How well do first-principles methods describe NH4Cu4(PO3F)4Cl (P4/nmm)?

### Volume
| source | value | notes |
|---|---|---|
| r2SCAN+U+rVV10 | 11.75 Å³/atom | calculated |
| measured | 11.93 Å³/atom | 120 K, diffraction |